Calculated properties

Mn (Im-3m), at 3 GPa; PBEsol; calculated E_gap: 0.00 eV; vs expt.: Mn (P4132) at ambient pressure: band gap 0 eV (a metal, no gap)